DFT results

With DFT-r2SCAN, we obtain for the (10-12) surface of trigonal Sc2HfN3 (#164) (remark: on (10−12), N next to Hf, H to Hf and N) an activation barrier Ea for NH3(ads) dissociation calculated with the r2SCAN functional of 0.73 eV and a r2SCAN saddle-point energy for NH3 dissociation of -0.05 eV.
With HSE06 with spin-orbit coupling, we obtain for tetragonal Mg2CdP2 (#122) a difference between the direct and fundamental band gaps (HSE06+SOC) of 0.00 eV and a decrease in the HSE06 bandgap on including SOC of 0.00 eV.
Calculations on tetragonal Fe2Co4IrPt8Al (#123) with DFT-r2SCAN (remark: the magnetic order is undecided) yield a maximum magnetic moment on an individual atom of 3.41 μB, a saturation magnetization of 0.00 T, an abs(P(EF)) of 0.00 % and a FM stabilisation energy against the most favourable competing order of -1 meV per magnetic atom.
Calculations on tetragonal Fe5Ga2Al (#139) with DFT-r2SCAN yield a maximum magnetic moment on an individual atom of 2.74 μB, a saturation magnetization of 1.41 T, an abs(P(EF)) of 39 % and a FM stabilisation energy against the most favourable competing order of 23 meV per magnetic atom.
With DFT-r2SCAN, we obtain for the (111) surface of Na3La(O2)3 (P213) (remark: may be polar) a surface energy of 0.70 J m⁻².
With DFT-r2SCAN, we obtain for Cs4MgIn2As4 (Pccm) a formation energy per atom of -0.65 eV/atom.
With DFT-r2SCAN, we obtain for Ir2AgP2Cl (P4/nmm) (remark: with spin-orbit coupling) an E_compound − E_competing phases of 112 meV per atom.
Calculations on monoclinic Tl(SO4)F (#15) with r2SCAN+rVV10, averaged at 300 K yield a ⟨mh*⟩ of 2.76 m₀.
Calculations on the (221) surface of cubic Ti2ReAl (#225) with DFT-PBEsol yield a surface energy of 2.51 J m⁻².
With r2SCAN+rVV10, we obtain for rhombohedral Mg3VS4 (#166) a maximum magnetic moment on an individual atom of 2.39 μB, a saturation magnetization of 0.00 T and a FM stabilisation energy against the most favourable competing order of -105 meV per magnetic atom.
Calculations on tetragonal WSiO5 (#87) with r2SCAN+rVV10 yield a net spin moment of 0.00 Bohr magnetons per atom.
Calculations on the (10-14) surface of trigonal MgTi4VC4N2 (#164) with the study of adsorption in HSE06 (starting from r2SCAN's structures) yield a HSE06-calculated hydrogen adsorption energy ΔE_H of -0.71 eV, a HSE06-calculated chlorine adsorption energy ΔE_Cl of -0.61 eV and a difference in adsorption energies (H minus Cl) at the HSE06 level of -0.11 eV.
With r2SCAN0, we obtain for triclinic BiAl2AsO6 (#2) a calculated band gap of 5.13 eV.
With DFT-r2SCAN, we obtain for the (112) surface of TaMo7N12 (Cm) a surface energy of 1.97 J m⁻².
With DFT-r2SCAN, we obtain for a neutral O monovacancy in rhombohedral ScAl(BO3)2 (#148) (O-rich regime) a formation energy E_f of 7.03 eV.
Calculations on triclinic K6In2NHS5 (#1) with r2SCAN+rVV10 yield an atomic volume of 27.1 Å^3/atom.
Calculations on K on Ba's site in Ba2IrNbO6 (P63mc) with the study of a defect (r2SCAN, against HSE06's band edges, with one trapped carrier's self-interaction removed) yield a defect formation energy at mid-gap under the most favorable growth conditions of -1.00 eV.
Calculations on monoclinic W4O11 (#13) with DFT-r2SCAN yield a bulk modulus B of 100 GPa.
Calculations on monoclinic B7C4N7 (#9) with DFT-HSE06 yield a calculated Eg^dir of 1.82 eV.
With r2SCAN0, we obtain for orthorhombic KCa23BiZr3O32 (#38) a net spin moment of 0.00 Bohr magnetons per atom.
With r2SCAN+rVV10, we obtain for trigonal CaRe2O8 (#164) a formation energy per atom of -2.16 eV/atom.
With DFT-r2SCAN, we obtain for orthorhombic NbCoSi (#62) an atomic volume of 13.2 Å^3/atom.
Calculations on hcp Zn (#194) with r2SCAN+rVV10 yield an atomic volume of 14.1 Å^3/atom. Measurements on it find a volume of 15.21 Å³/atom (diffraction).
With r2SCANh, we obtain for a neutral S monovacancy in orthorhombic Ca15PoS14 (#71) (S-rich regime) a formation energy E_f of 5.41 eV.
Calculations on FeCo4Al (C2/m) with DFT-r2SCAN yield a density of 7.72 g/cm^3, an E_compound − E_competing phases of 58 meV per atom, an atomisation energy per atom of 4.73 eV/atom and a N(EF) of 0.73 per eV per atom.
With DFT (LDA), we obtain for tetragonal W5Si3 (#129) a bulk modulus B of 282 GPa.
With DFT-r2SCAN, we obtain for orthorhombic Ba3MgAu5 (#59) a density of 9.06 g/cm^3, an E_compound − E_competing phases of 6 meV per atom, an atomisation energy per atom of 3.54 eV/atom and a N(EF) of 0.50 per eV per atom.
Calculations on the (010) surface of monoclinic Rb8AuMo8Sb7O48 (#5) with DFT-r2SCAN (remark: perhaps lowered by a distortion) yield a surface energy of 0.79 J m⁻².
Calculations on the (201) surface of orthorhombic YHf2WRe5 (#20) with DFT-r2SCAN yield a surface energy of 2.87 J m⁻².
With r2SCAN+rVV10, we obtain for rock-salt MgS (Fm-3m) a net spin moment of 0.00 Bohr magnetons per atom.
Calculations on cubic Cs2CaCdCl6 (#225) with r2SCAN+rVV10 yield a net spin moment of 0.00 Bohr magnetons per atom.
With the study of doping limits (r2SCAN, against HSE06's band edges), we obtain for Ag2VO2(AsO4) (P-1) an n-type dopability limit below the conduction-band minimum (CBM) of 0.87 eV and a p-type Fermi level limit above Ev of 1.17 eV.